Computed values

When Al4PAs2Sb [Cm] is calculated with GFN1-xTB (tight binding) (remark: without LO-TO splitting), the highest zone-center phonon is 416 cm⁻¹. We ran PET-OMat-S (machine-learned potential) on delta2-molybdenum mononitride (remark: without LO-TO splitting) and found that its highest zone-center phonon is 552 cm⁻¹. We ran MACE-MPA-0 (machine-learned potential) on Cu₃IrNb₄ [P4/mmm, #123] (remark: without LO-TO splitting) and found that its highest zone-center phonon is 224 cm⁻¹. When CaF2-type nickel disilicide (+1.5% uniaxial strain along [001]) is calculated with r2SCAN (remark: without LO-TO splitting), the highest zone-center phonon is 339 cm⁻¹. We ran PBEsol on wurtzite aluminum arsenide (-3.6% uniaxial strain along [11-20], other dimensions held) (remark: without LO-TO splitting) and found that its highest zone-center phonon is 374 cm⁻¹. Measurements on unstrained AlAs (zinc blende, F-43m) find a highest zone-centre phonon of 363 cm⁻¹ (Raman). We ran r2SCAN on GaSrGeH [P3m1, #156] (+2% biaxial strain in the (10-10) plane) (remark: without LO-TO splitting) and found that its highest zone-center phonon is 1159 cm⁻¹. We ran r2SCAN on Ca2AuAs [Fm-3m] (remark: without LO-TO splitting) and found that its highest zone-center phonon is 190 cm⁻¹. When Mg₅Se₂Te₃ [C2/m, #12] (+2.25% shear strain between [100] and [010]) is calculated with PBE (remark: without LO-TO splitting), the highest zone-center phonon is 221 cm⁻¹. We ran PW91 on hcp Ru [P63/mmc] (remark: without LO-TO splitting) and found that its highest zone-center phonon is 251 cm⁻¹. We ran r2SCAN on Y3InN4 [I4/mmm] (remark: without LO-TO splitting) and found that its highest zone-center phonon is 476 cm⁻¹. When tantalum digermanide [I4/mmm, #139] (on the lattice of WGe2) is calculated with PBE (remark: doubtful: differences from other cells or methods may come from unequal k-meshes, smearings or other settings; without LO-TO splitting), the highest zone-center phonon is 251 cm⁻¹. When silver aluminum sulfide [R3m, #160] is calculated with PBEsol (remark: without LO-TO splitting), the highest zone-center phonon is 446 cm⁻¹. When rock salt lead selenide [Fm3̄m, #225] (+2% biaxial strain in the (001) plane) is calculated with PET-MAD-S 1.6 (machine-learned potential) (remark: without LO-TO splitting), the highest zone-center phonon is 47 cm⁻¹. Experimentally, unstrained PbSe (NaCl type, Fm-3m) has a zone-centre TO phonon of 44 cm⁻¹ (77 K). When HgZnI₄ [P4̄m2, #115] (-0.8% uniaxial strain along [100]) is calculated with PBE+D3(BJ) (remark: without LO-TO splitting), the highest zone-center phonon is 197 cm⁻¹. When iron palladium [P6₃/mmc, #194] is calculated with PBE (remark: without LO-TO splitting), the highest zone-center phonon is 229 cm⁻¹. When rhombohedral barium titanate (-2.4% biaxial strain in the (0001) plane) is calculated with rigid-ion Morse (force field) (remark: doubtful; without LO-TO splitting), the highest zone-center phonon is 702 cm⁻¹. As measured, unstrained BaTiO3 (R3m) has a highest zone-centre phonon of 522 cm⁻¹ (single crystal, Raman scattering). We ran PET-OMat-S (machine-learned potential) on AlNiBi₂O₆ [R3, #146] (remark: without LO-TO splitting) and found that its highest zone-center phonon is 604 cm⁻¹. When GeSi₃ [P6̄m2, #187] (-0.75% biaxial strain in the (11-20) plane) is calculated with PET-OMAD-S (machine-learned potential) (remark: without LO-TO splitting), the highest zone-center phonon is 493 cm⁻¹. In the lab, Si0.75Ge0.25 (diamond-type random alloy, Fd-3m) shows a highest zone-centre phonon of 502 cm⁻¹ (film, 300 K, Raman scattering). We ran r2SCAN on Ru4GeSi3 [R3] (+2% biaxial strain in the (0001) plane) (remark: without LO-TO splitting) and found that its highest zone-center phonon is 416 cm⁻¹. When delafossite CuInO2 [R-3m] (+0.75% biaxial strain in the (0001) plane) is calculated with PET-OMAD-S (machine-learned potential) (remark: without LO-TO splitting), the highest zone-center phonon is 648 cm⁻¹. In experiments on unstrained CuInO2 (3-layer polytype, R-3m), the highest zone-centre phonon is 678 cm⁻¹ (powder, Raman). When CdZnSe2 [P63mc] (+3% biaxial strain in the (0001) plane) is calculated with PET-OMat-S (machine-learned potential) (remark: without LO-TO splitting), the highest zone-center phonon is 215 cm⁻¹. We ran r2SCAN on FeB-type TiSi [Pnma] (+1% uniaxial strain along [001]) (remark: without LO-TO splitting) and found that its highest zone-center phonon is 462 cm⁻¹. We ran PBEsol on GaBPAs [R3m, #160] (remark: without LO-TO splitting) and found that its highest zone-center phonon is 712 cm⁻¹. We ran rev-vdW-DF2 on boron nitride [Fmm2, #42] (+2.4% uniaxial strain along [100], other dimensions held) (remark: without LO-TO splitting) and found that its highest zone-center phonon is 1294 cm⁻¹. In the lab, unstrained BN (hexagonal, AA' stacking, P63/mmc) shows a highest zone-centre phonon of 1367 cm⁻¹ (infrared spectroscopy). We ran LDA on VTaS₅ [I4mm, #107] (remark: without LO-TO splitting) and found that its highest zone-center phonon is 539 cm⁻¹. We ran PET-OMAD-S+D3(BJ) (machine-learned potential) on barium zirconate [P4mm, #99] (at 8 GPa) (remark: without LO-TO splitting) and found that its highest zone-center phonon is 573 cm⁻¹. Experiment gives BaZrO3 (cubic perovskite, Pm-3m) at ambient pressure a highest zone-centre phonon of 520 cm⁻¹ (ceramic, IR spectroscopy). When SnSi₄C₅ [I4̄, #82] is calculated with PBEsol (remark: without LO-TO splitting), the highest zone-center phonon is 816 cm⁻¹. We ran EAM (force field) on Mo₇Ta [C2/m, #12] (remark: without LO-TO splitting) and found that its highest zone-center phonon is 282 cm⁻¹. We ran PBE+D3(BJ) on MoSTe [R3m, #160] (remark: without LO-TO splitting) and found that its highest zone-center phonon is 410 cm⁻¹. When Pt2Rh [P-3m1] is calculated with SevenNet-l3i5 (machine-learned potential) (remark: without LO-TO splitting), the highest zone-center phonon is 176 cm⁻¹. We ran GFN1-xTB (tight binding) on SnSi₃ [P3m1, #156] (remark: without LO-TO splitting) and found that its highest zone-center phonon is 446 cm⁻¹. We ran PET-OMat-S (machine-learned potential) on ZnTe [F-43m] (remark: without LO-TO splitting) and found that its highest zone-center phonon is 166 cm⁻¹. In the lab, it shows a highest zone-centre phonon of 176.8 cm⁻¹ (inelastic neutron scattering at room temperature).